According to r2SCAN+SOC, W on the Hf site (WHf) in tetragonal MgHfZrZn intermetallic (space group P4mm, no. 99) (sublattice concentration 1/8) (remark: doubtful: it includes the strain energy of another functional's geometry) has a substitution energy of 1.25 eV. At the DFT-r2SCAN level, a neutral W vacancy (4-fold site) in W4C3 (space group I4/mmm) (35-atom cell) shows a density of states within about 0.4 eV of the Fermi level of 0.385 states/eV per atom. In the lab, In5P2As3 (alloy, F-43m) shows a band gap of 0.79 eV (film, 77 K, photoluminescence). At the HISS level, the (100) surface plane of monoclinic In₅P₂As₃ (space group C2, no. 5) (t_film = 19.0 Å) shows a calculated band gap of 1.54 eV. At the PBEsol+SOC level, scheelite-type UGeO₄ shows a largest spin moment on one atom of 1.608 μB and a largest orbital moment on one atom, in size of 2.177 μB. At the DFT-PBEsol level, Cr on the Fe site (CrFe) in tetragonal FePd₅Au₂ intermetallic (space group I4/mmm, no. 139) (sublattice concentration 1/4) shows a substitution energy of -0.03 eV. According to BEEF-vdW, the (100) surface plane of tetragonal Ni₃In intermetallic (space group I4/mmm, no. 139) (t_film = 7.5 Å) has a work function of 4.78 eV. At the OFR2 level, a neutral Ta-on-Hf antisite (TaHf) (site 1 of 2) in rhombohedral hafnium tantalum carbide (Hf₄TaC₅) (space group R3̄m, no. 166) (30-atom supercell, elemental reference states) (remark: doubtful: it includes the strain energy of another functional's geometry) shows a formation energy of 0.68 eV. When ZrIrSi (Pnma) is measured, the band gap is 0 eV (a metal, no gap). At the DFT-HSE06 level, orthorhombic zirconium iridium silicide (ZrIrSi) (space group Pnma, no. 62) shows a calculated band gap of 0.00 eV. At the r2SCAN+SOC level, Re substituting for Co in V3Co (space group Pm-3n) (1 in 8) shows a density of states within about 0.4 eV of the Fermi level of 0.865 states/eV per atom. According to DFT-HSE06, the (10-10) surface of Nb2GaN (space group P63/mmc) (10.8 Å film) has a density of states within about 0.2 eV of the Fermi level of 0.379 states/eV per atom. According to DFT-r2SCAN, a neutral Sc interstitial in Ba2ScRuO6 (space group Fm-3m) (30-atom cell) (remark: not the ground state) has a largest shift of a host atom of 2.368 Å. At the DFT (LDA) level, a neutral O interstitial (Oᵢ) in rhombohedral Ti₅V₈ intermetallic (space group R3̄m, no. 166) (supercell size: 52 atoms, chemical potential limit: Ti-rich) (remark: doubtful: it includes the strain energy of another functional's geometry) shows a formation energy of -5.79 eV. According to DFT-HSE06, a neutral Sr vacancy (VSr) (site 1 of 2) in trigonal strontium tantalum gallium oxide (Sr₃TaGa₂O₉) (space group P3̄m1, no. 164) (30-atom supercell, elemental reference states) (remark: doubtful: it includes the strain energy of another functional's geometry) has a formation energy of 10.67 eV. At the PET-OMAD-S (machine-learned potential) level, tetragonal SrCa₃Zn₂ intermetallic (space group P4/mmm, no. 123) shows a lowest optical phonon at the zone centre (negative if imaginary) of 49.70 cm⁻¹. According to DFT-HSE06, a neutral Se-on-S antisite (SeS) (site 2 of 3) in triclinic GaAsS₃Se (space group P1, no. 1) (supercell size: 36 atoms) has a calculated widest gap near the Fermi level of 2.409 eV and a calculated gap between filled and empty levels of 2.409 eV. According to DFT-r2SCAN, the (100) surface of RuCoNi (space group C2/m) (5.2 Å film) has a net magnetic moment of 1.15 μB/atom. According to DFT-PBEsol, tetragonal FeIr₄Al₃ intermetallic (space group P4/mmm, no. 123) has a density of states within about 0.4 eV of the Fermi level of 0.640 states/eV per atom, a spin polarisation near the Fermi level of -64.00 % and a largest spin moment on one atom of 3.094 μB. According to DFT-HSE06, Ge on the Ni site (GeNi) in tetragonal hafnium nickel silicide (HfNi₂Si₂) (space group I4/mmm, no. 139) (sublattice concentration 1/10) has a substitution energy of 2.16 eV. According to OFR2, a neutral B vacancy in Ti2Ir6B (space group Fm-3m) (36-atom cell, from the pure elements) (remark: doubtful: it includes the strain energy of another functional's geometry) has a formation energy of 0.17 eV. At the DFT-r2SCAN level, the (100) surface plane of monoclinic rubidium silver chloride (Rb₂AgCl₇) (space group C2/m, no. 12) (t_film = 10.0 Å) shows an electron affinity of 5.41 eV. According to MACE-MPA-0 (machine-learned potential), TaV5CrGa (space group Pmm2) has a shear modulus (Hill average) of 62.76 GPa, a Young's modulus (Hill average) of 163.1 GPa, a highest zone-centre vibration of the computed cell of 172.6 cm⁻¹, an energy of mixing from V6CrGa and Ta6CrGa in the Pm-3 structure of 6.325 meV/atom, a Poisson's ratio (Hill average) of 0.300 and a longitudinal speed of sound in a polycrystal of 5.142 km/s. At the DFT-PBEsol level, the (010) surface plane of orthorhombic CoGa₂ intermetallic (space group Fddd, no. 70) (t_film = 8.7 Å) shows a density of states within about 0.2 eV of the Fermi level of 0.767 states/eV per atom. At the DFT-r2SCAN level, tetragonal cesium copper manganese chloride (Cs₂CuMnCl₆) (space group I4/mmm, no. 139) shows a lattice constant a of 7.211 Å and a lattice constant c of 9.935 Å. According to DFT-PBEsol, the (101) surface plane of tetragonal Ta₂Al intermetallic (space group I4/mcm, no. 140) (t_film = 13.9 Å) has a density of states within about 0.2 eV of the Fermi level of 0.788 states/eV per atom.